Simulation summary

Compound & Symmetry & Case & Functional & Remark & Result & measured \\
\hline
Ga$_{3}$PAsSb & P3m1 & tellurium substituting for antimony (Te$_{\mathrm{Sb}}$), 1 in 4 & PBEsol & - & substitutional energy 0.19 eV & - \\
4H-SnS2 & P63mc & sheet, 3 layers & HSE06@PBE & - & computed energy gap 2.16 eV & bulk SnS2 (4-layer polytype, P63mc): band gap 2.22 eV (optical absorption) \\
La3Y3Nb2O14 & C2 & - & r²SCAN & doubtful & electron effective mass 1.66 m_e & - \\
alpha-Ga$_{2}$O$_{3}$ & - & - & PBE+D3(BJ) & - & average volume per atom 10.1 Å³/atom & Ga2O3 (C2/m): volume 10.44 Å³/atom (273 K, diffraction) \\
ZnCd$_{2}$MgS$_{4}$ (11$\bar{2}$0) surface & P3m1 & 6.0 Å film & PW91 & - & conduction band minimum below the vacuum level 3.50 eV & - \\
ordered GaP$_{0.4}$As$_{0.6}$ (11$\bar{2}$0) surface & R3m & 4.0 Å film & PET-OMat-S (machine-learned potential) & - & surface energy σ 0.48 J m⁻² & - \\
3R-MoS2 & R3m & sheet, 1 layer & LDA & - & conduction band minimum below the vacuum level 4.29 eV & MoS2 (P63/mmc): electron affinity 4 eV \\
hcp Mg & P63/mmc & (0001) surface, 15.4 Å film & PBE & - & computed energy gap 0.00 eV & bulk Mg (hex, P63/mmc): band gap 0 eV (a metal, no gap) \\
AlGaNP (11$\bar{2}$0) surface & P3m1 & 10.6 Å film & rSCAN & - & computed E$_{g}$ (direct) 0.670 eV & - \\
ordered Hf$_{0.5}$Zr$_{0.5}$C & P4/mmm & neutral vacancy on the carbon sublattice (V$_{\mathrm{C}}$) (next to 4 Hf and 2 Zr), 32-atom cell, from the pure elements & r²SCAN & - & defect formation enthalpy ΔH$_{f}$ 1.63 eV & - \\
ordered Si$_{0.5}$Ge$_{0.375}$Sn$_{0.125}$ & P3m1 & neutral vacancy on the silicon sublattice (V$_{\mathrm{Si}}$) (next to 4 Ge), 32-atom cell & GFN1-xTB (tight binding) & - & electronic density of states near the Fermi level (within about 0.4 eV) 0.268 states/eV per atom & - \\
ordered Mg$_{0.2}$Zn$_{0.8}$O & R3m & - & HSE06@PBE & - & computed widest band gap in the vicinity of the Fermi level 2.642 eV; computed E$_{LUMO}$ − E$_{HOMO}$ 2.642 eV & Mg0.2Zn0.8O (alloy, wurtzite, P63mc): optical gap 3.75 eV (film, 300 K, nominal composition, Mg fraction 0.1725 by EDX, Tauc plot of absorption) \\
PtNi3 & - & (111) film, about 8 Å thick, with Mn for the outermost Pt & PBE & - & work function Φ 4.92 eV & - \\
Al2PAs & R3m & - & PW91 & - & hole effective mass m$_{h}$* harmonically averaged over directions 0.283 m_e & - \\
SnHfS$_{4}$ & Imma & - & PBE & - & electron effective mass 0.19 m_e & - \\
AgCa & Cmcm & - & PBEsol & - & average volume per atom 25.9 Å³/atom & volume 27.22 Å³/atom (diffraction) \\